Calculated properties

Task: estimate the DFT-HSE06 result for Nb2Se3 [P21/m] (+3.6% biaxial strain in the (100) plane).
Answer: volume 21.2 Å³/atom
As measured, unstrained Nb2Se3 (P21/m) has a volume of 20.02 Å³/atom (diffraction).

Q: What does SOGGA give for LiAg₂PSe₄ [I4̄]?
A: The volume is 23.1 Å³/atom.

Q: What does DFT-PBEsol give for Fe9Co2Ni [P4/mmm]?
A: The volume is 11.0 Å³/atom.

Q: What does DFT-HSE06 give for YLuTa₂O₈ [I4̄]?
A: The volume is 12.1 Å³/atom.

Q: What does DFT-r2SCAN give for NiIr₇ [I4/mmm]?
A: The volume is 13.8 Å³/atom.

Q: What does DFT (LDA) give for NiWSb₂ [P6₃/mmc]?
A: The volume is 18.0 Å³/atom.

Q: What does DFT-HSE06 give for PbCu₃O₂Se₂ [Fmm2]?
A: The volume is 19.7 Å³/atom.

Q: What does DFT-PBEsol give for IrPt4Ni3Si4 [Pm]?
A: The volume is 12.8 Å³/atom.

Task: estimate the DFT-r2SCAN result for Sc3Ti3FeBiSb [P-62c].
Answer: volume 20.6 Å³/atom

Task: estimate the GFN1-xTB (tight binding) result for TiNb₃S₈ [P3̄m1] (-2% biaxial strain parallel to (0001)) (remark: doubtful: the cell isn't fully relaxed).
Answer: volume 14.9 Å³/atom

Task: estimate the DFT-r2SCAN result for YSc₂Pd₃ [P4/mmm] (+1.6% biaxial strain parallel to (001)).
Answer: volume 19.4 Å³/atom

Q: What does PET-MAD-S 1.6 (machine-learned potential) give for Zr12In2BiAs [Fm-3]?
A: The volume is 22.2 Å³/atom.